[r2SCAN+U+rVV10] CsMgVCl6 in No. 5: atomic volume = 30.0 Å3/atom
[r²SCAN] Mg4Pd3Sn8 in No. 115: atomic volume = 22.8 Å3/atom
[r²SCAN] ScGa3 in R-3m: atomic volume = 17.0 Å3/atom; vs lab value: ScGa3 (Pm-3m): volume = 17.17 Å³/atom (diffraction)
[r²SCAN] NaCePu2S4 in No. 10: atomic volume = 23.5 Å3/atom
[r2SCAN+U+rVV10] TlFeO2Br2 in No. 25: atomic volume = 20.2 Å3/atom
[r2SCAN+U] Li2MgCoCl6 in No. 146: atomic volume = 19.5 Å3/atom
[r²SCAN] ZrGaSn in No. 63: atomic volume = 20.6 Å3/atom
[r²SCAN] ordered Hf0.25Zr0.75Sb in No. 156: atomic volume = 24.8 Å3/atom
[r2SCAN+rVV10] Sn4SbSe3 in I4/mmm: atomic volume = 27.2 Å3/atom
[r2SCAN+U] CuSO4 in No. 2: atomic volume = 12.4 Å3/atom; vs lab value: CuSO4 (Pnma): volume = 11.27 Å³/atom (100 K, diffraction)
[r2SCAN+U] YCrGeO5 in No. 55: atomic volume = 11.0 Å3/atom
[r2SCAN+U] HgIn2NpBr6 in No. 146: atomic volume = 41.6 Å3/atom
[r²SCAN] Mg2Au4Zn in No. 12: atomic volume = 18.5 Å3/atom
[r²SCAN] Mn2Pt3Al in No. 65: atomic volume = 14.6 Å3/atom
[r²SCAN] Zr3Ag2Zn4 in No. 164: atomic volume = 17.5 Å3/atom
[r²SCAN] Ag2InF5 in No. 62: atomic volume = 13.3 Å3/atom